First-principles data

PBEsol run on Mg3La4Ge (P4/mmm), +1% (110) biaxial strain finished: cell volume per atom = 29.1 A^3/atom
PBEsol run on gamma′-Ni3Al finished: net magnetic moment μ = 0.18 μB/atom; vs lab value: saturation moment per atom = 0.0575 μB (L12)
MACE-MPA-0+D3(BJ) (machine-learned potential) run on Bi3SbS2Te4 (R3m), -1.2% biaxial strain in the (0001) plane finished: total energy per atom referenced to zero strain = 1.706 meV per atom, average in-plane stress (tensile positive) = -0.757 GPa
PBEsol run on Nb6FeBi2 (P-62m), -3% (11-20) biaxial strain finished: cell volume per atom = 18.1 A^3/atom
r²SCAN+rVV10 run on SbGaSeTe2 (R3m), 1 GPa finished: cell volume per atom = 27.5 A^3/atom
PBEsol run on Ru7Ni (Pmmm) (remark: without LO-TO splitting) finished: ω_max(Γ) = 236 cm^-1
r²SCAN run on MnBi2AlO6 (R3) finished: N(E) within ~0.2 eV of EF = 0.300 states/eV per atom, spin polarisation in the vicinity of the Fermi level = 100 %, highest spin moment of any atom = 3.529 μB
PBEsol run on Nb2Ga (I4/mmm), fixed Nb2Sn cell (remark: doubtful: differences from other cells or methods may come from unequal k-meshes, smearings or other settings) finished: isotropic shear modulus μ (Hill approximation) = 44.97 GPa, E_Hill = 117.6 GPa, elastic modulus C11 = 164.2 GPa, elastic modulus C12 = 92.47 GPa, elastic modulus C13 = 64.79 GPa, elastic modulus C33 = 151.6 GPa
r²SCAN run on anti-NiAs-type NbN finished: cell volume per atom = 10.7 A^3/atom; vs lab value: volume = 10.55 Å³/atom (diffraction)
HSE06 run on Co2Pt2Cu3 (C2/m) finished: net magnetic moment μ = 0.69 μB/atom
rVV10 run on ScBi2Te4 (R-3m) finished: formation enthalpy = -0.45 eV atom⁻¹
PBEsol run on TaCo3 (R-3m) finished: N(E) within ~0.4 eV of EF = 1.121 states/eV per atom